Mn5PdS8 (space group C2/m) by r2SCANh (remark: the magnetic order is undecided) => maximum local magnetic moment 4.13 Bohr magnetons, μ_0M 0.00 T, FM stabilisation energy against the most favourable competing order -45 meV per magnetic atom
Sr2TmTaO6 (space group Imm2), gap: G0W0, wavelength: 193, thickness: 500 by r2SCAN with independent particles and G0W0's gap, at long wavelengths => n(0) (IPA) 1.90, independent-particle birefringence Δn in the long-wavelength limit 0.002
Zn2BeO3 (space group Imm2), (132) facet by r2SCAN+rVV10 => surface formation energy 1.38 J m-2
LaOsGe3 (space group I4mm) by r2SCAN => width of the spectral range with hyperbolic behavior 0.00 eV, C* (CIE L*C*h) 4, CIE 1976 lightness (L*) 78, redness (a*) 1, b* 4, smallest principal plasma frequency ħω_p 3.23 eV
Sr2GeN2 (space group Cmce) by r2SCAN => calculated E_gap 0.00 eV
Ca2NiPd2 (space group Cmce), (021) surface, no spin by r2SCAN => surface formation energy 1.05 J m-2
BaYCuS3 (space group Cmcm) by AMSET without the carriers' screening of phonons (r2SCAN's bands fitted to HSE06's, with spin-orbit coupling) => Fröhlich scattering fraction for electrons in the impurity-free crystal at 600 K 99 %, n-type power factor anisotropy at 600 K (AMSET, best-axis peak over worst-axis value at the same doping) 3.5, maximum n-type power factor along the best axis at 600 K (AMSET) 6.3 μW/(cm K²), σ (AMSET, n_e = 10¹⁹ cm⁻³, T = 600 K) 16 S/cm, electron mobility at n = 10¹⁹ cm⁻³ and 600 K (AMSET) 10 cm²/Vs
Ho2Ir2Si (space group Immm) by r2SCAN => smallest unscreened plasma frequency for any polarisation direction 2.88 eV, maximum directional plasma frequency ω_p,max 6.34 eV, intraband plasma frequency for a-axis polarisation 6.34 eV, b-axis plasma frequency 2.88 eV, ħω_p,c 3.22 eV, √⟨v_F²⟩ 4.62 10⁵ m/s
BaV3O8 (space group P21/m) by r2SCAN+U with the gap of HSE06, with independent particles => thin-film extinction coefficient (k) at λ = 365 nm 0.28, n_film(365 nm) 2.45
Na3Cd2Cl7 (space group Cmc21) by G0W0 with spin-orbit coupling => calculated E_gap 5.83 eV
GdCuAl3 (space group I4mm) by r2SCAN => TD-DFT optical penetration depth δ_p at λ = 30.4 nm 29.9 nm, TD-DFT optical penetration depth δ_p at λ = 58.4 nm 47.0 nm, reflectivity at 30.4 nm (TDDFT) 0.50 %, reflectivity at 58.4 nm (TDDFT) 1.15 %
Sr2Al2O5 (space group Pbca) by r2SCAN => total magnetic moment per atom 0.00 μ_B/atom
wolframite InTaO4 (space group P2/c) by QSGW => calculated E_gap 6.89 eV
Sc3Zr5N8 (space group R-3m) by r2SCAN => mass density 6.19 g/cm3, decomposition energy ΔE_d (compound minus competing phases) 7 meV per atom, atomisation energy per atom 6.99 eV per atom, DOS at the Fermi level 0.24 per eV per atom
TiV3N4 (space group Pm-3m) by r2SCAN, from the Fermi surface => ⟨ω_p⟩ 2.42 eV
Sc4O4SeS2 (space group Pc), (110) facet by r2SCAN (remark: may be polar) => surface formation energy 0.89 J m-2
Ce2Zr2O7 (space group Fd-3m) by r2SCAN => mass density 6.15 g/cm3, decomposition energy ΔE_d (compound minus competing phases) -40 meV per atom, atomisation energy per atom 7.33 eV per atom; vs experiment: density 6.18 g/cm³ (pyrochlore)
chalcopyrite ZnSiP2 (space group I-42d) by HSE06 => calculated E_gap 1.96 eV; vs experiment: band gap 2.14 eV (124 K, pseudodirect or indirect, weak, E perpendicular to c, possibly defect-related, absorption)
Cd2SeS (space group I-42d), temperature: 300, bands: hse06, carriers: electrons, doping: 19 by AMSET without the carriers' screening of phonons (r2SCAN's bands fitted to HSE06's, with spin-orbit coupling) => S (AMSET, n_e = 10¹⁹ cm⁻³, T = 300 K) -93 uV/K, AMSET-calculated power factor (PF) at 300 K, maximised over electron concentration 2.4 μW/(cm K²), maximum n-type power factor along the best axis at 300 K (AMSET) 2.4 μW/(cm K²), n-type power factor anisotropy at 300 K (AMSET, best-axis peak over worst-axis value at the same doping) 1.0, maximum n-type thermoelectric figure of merit at 300 K for an assumed κ_L 0.07
Nb6AlSb (space group Pm-3) by r2SCAN (remark: the magnetic order is undecided) => total magnetic moment per atom 0.16 μ_B/atom
La5Ni2Cu5 (space group C2/m), (001) surface, no spin by r2SCAN => surface formation energy 0.98 J m-2
Y3MoO7 (space group C2221) by r2SCAN+U => enthalpy of formation -3.39 eV per atom
Ta2Si (space group Pnma) by r2SCAN+rVV10 => principal plasma energy ratio ħω_p,mid/ħω_p,max 0.96, solar absorptance of a flat surface 43 %, visible light transmittance of a film 10 nm thick 20 %, LSPR quality factor −ε′/ε″ (λ = 1550 nm) 0.00, reflectance R at λ = 1550 nm 64 %, absolute reflectance anisotropy between polarizations at 1550 nm 10 points
TaAl2 (space group I41/amd) by r2SCAN => enthalpy of formation -0.27 eV per atom
lepidocrocite (FeO2H) (space group Cmcm) by r2SCAN+U => compression modulus 168 GPa; vs experiment: FeO2H (goethite, Pnma): bulk modulus 126 GPa (298 K, second-order Birch-Murnaghan fit, K' fixed at 4, 0-32 GPa, high-pressure X-ray diffraction)
matlockite (PbClF) (space group P4/nmm) by r2SCAN => atomic volume 20.4 Å3/atom; vs experiment: volume 20.31 Å³/atom (diffraction)
Sr3ZnPtO6 (space group R-3c) by the Bethe-Salpeter equation for an X-ray absorption spectrum (on r2SCAN's bands) => BSE absorption cross-section at the first O K-edge peak 2.08 Mb
Ni2Si (space group I4/mmm), (111) facet, NM calculation by r2SCAN => WF 4.88 eV; vs experiment: Ni2Si (Pnma): work function 4.94 eV
HgZnS2 (space group R3m), temperature: 300, mass of: Hg, mass: 114.8 by Boltzmann equation in r2SCAN, with Hg's mass set to 114.8 => κ_l,avg (300 K, BTE, r2SCAN, mass of one element modified) 1.85 W m⁻¹ K⁻¹, lattice thermal conductivity along the most conductive direction at 300 K (BTE, r2SCAN, atomic mass of one element changed) 2.05 W m⁻¹ K⁻¹, smallest principal component of the lattice thermal conductivity tensor at 300 K from the Boltzmann transport equation with r²SCAN and a modified mass for one element 1.46 W m⁻¹ K⁻¹, lattice thermal conductivity anisotropy κ_max/κ_min at 300 K with one element's mass changed (BTE, r2SCAN) 1.41, direction-averaged κ_L at 300 K without isotope scattering (r2SCAN phonon BTE, modified atomic mass for one element) 1.87 W m⁻¹ K⁻¹, average phonon linewidth-to-frequency ratio at 300 K from the r2SCAN Boltzmann transport equation with the mass of one element modified 4.78 %
A15 Nb3Ir by r2SCAN => mass density 11.46 g/cm3, decomposition energy ΔE_d (compound minus competing phases) -115 meV per atom, atomisation energy per atom 7.09 eV per atom, DOS at the Fermi level 0.54 per eV per atom; vs experiment: density 11.52 g/cm³
SrMg5Si2 (space group Immm) by r2SCAN => calculated E_gap 0.00 eV
ScIrSb (space group F-43m) by r2SCAN => mass density 9.49 g/cm3, decomposition energy ΔE_d (compound minus competing phases) -81 meV per atom, atomisation energy per atom 5.54 eV per atom, DOS at the Fermi level 0.82 per eV per atom